Calculations on ZnAu2(CN)4 (space group C2/c) with r2SCAN+rVV10 yield a V/N of 17 Å³/atom. In the lab, it shows a volume of 18.57 Å³/atom (293 K, diffraction). With r2SCAN+rVV10, we obtain for SiAs4Te7 (space group P-3m1, No. 164) a V/N of 27 Å³/atom.